Computed values

Q: What does AM05 give for GaIn<sub>3</sub>As<sub>2</sub>P<sub>2</sub> in No. 25 (remark: doubtful: it includes the strain energy of another functional's geometry)?
A: The ΔH<sub>f</sub> is -0.24 eV atom⁻¹.

Q: What does r2SCAN give for AgBaBr<sub>3</sub> in No. 12?
A: The calculated density is 4.718 g cm⁻³, the avg. NN distance r<sub>NN</sub> is 2.802 Å, the length of lattice vector a is 14.39 Å, the lattice parameter b is 9.965 Å, the c is 4.761 Å and the lattice parameter β (conventional cell) is 90.16 degrees.

Task: estimate the r2SCAN+D3(BJ)-ATM result for ordered Ti2Mo0.5W0.5Al3 in C2/m.
Answer: mean atomic volume 15.4 A^3/atom

Task: estimate the PBEsol result for Au<sub>2</sub>ScMgSi<sub>2</sub> in No. 187.
Answer: C33 146.8 GPa, C44 56.11 GPa, VRH Poisson's ratio 0.279, v<sub>L</sub> (polycrystal) 4.800 km s⁻¹, polycrystalline transverse sound velocity 2.657 km s⁻¹ and Debye temperature from elastic constants 341.7 K

Q: What does LDA give for Zn<sub>3</sub>Pb<sub>2</sub>S<sub>3</sub>Te<sub>2</sub> in No. 160 (remark: doubtful: it includes the strain energy of another functional's geometry)?
A: The ΔH<sub>f</sub> is -0.40 eV atom⁻¹.

Q: What does LDA give for HfZr<sub>3</sub>CN<sub>3</sub> in No. 38?
A: The calculated band gap is 0.00 eV.

Task: estimate the rVV10 result for ZnMnS<sub>2</sub> in No. 115.
Answer: highest zone-center phonon frequency of the computed cell 291.4 cm⁻¹, largest on-site spin moment 3.949 Bohr magnetons, harmonic average of the effective mass of holes over crystal directions 1.753 m₀, modulus of rigidity (Hill average) 17.52 GPa, modulus of elasticity (Hill average) 44.02 GPa and VRH Poisson's ratio 0.256

Task: estimate the r2SCAN result for Al<sub>6</sub>Zn<sub>2</sub>Ru in No. 189.
Answer: DOS within ~0.2 eV of E<sub>F</sub> 0.356 states/eV per atom

Q: What does PBEsol+DMFT give for Mo2Si in I4/mcm?
A: The maximum dynamically screened moment of a d shell in the paramagnetic state is 0.107 Bohr magnetons, the max. d-shell μ<sub>inst</sub> is 1.763 Bohr magnetons and the quasiparticle mass renormalization is 1.117.

Q: What does HISS give for In<sub>2</sub>Ti<sub>4</sub>CO in No. 164?
A: The mean atomic volume is 14.3 A^3/atom.

Q: What does HSE06 give for RuRhTa in No. 194 (remark: without LO-TO splitting)?
A: The highest phonon wavenumber at q = 0 (without LO–TO splitting) is 254 cm⁻¹.

Task: estimate the PBEsol result for Ti<sub>2</sub>As<sub>3</sub>S in No. 99.
Answer: minimum optical phonon frequency ω<sub>min</sub> at the Γ point (imaginary modes negative) 104.8 cm⁻¹, phonon-induced electrical resistivity parallel to the basal plane at 300 K 31.54 μΩ-cm, ρ<sub>c</sub> (phonon-limited, 300 K) 364.0 μΩ-cm, electron-phonon coupling strength λ 0.451 and electron mean free path λ (300 K) 5.173 nm

Q: What does r2SCAN give for Ag<sub>2</sub>BaO<sub>2</sub> in No. 141?
A: The mean atomic volume is 18.5 A^3/atom.

Q: What does PBEsol give for PbTlKI<sub>4</sub> in No. 8?
A: The electron band mass is 0.36 m₀.

Task: estimate the evGW0@PBEsol result for TeO3 in R-3c.
Answer: calculated smallest direct gap 3.349 eV

Task: estimate the r2SCAN result for GaCs<sub>3</sub>F<sub>6</sub> in No. 2.
Answer: mean atomic volume 20.7 A^3/atom
Measurements on GaCs3F6 (Fm-3m) find a volume of 21.08 Å³/atom (diffraction).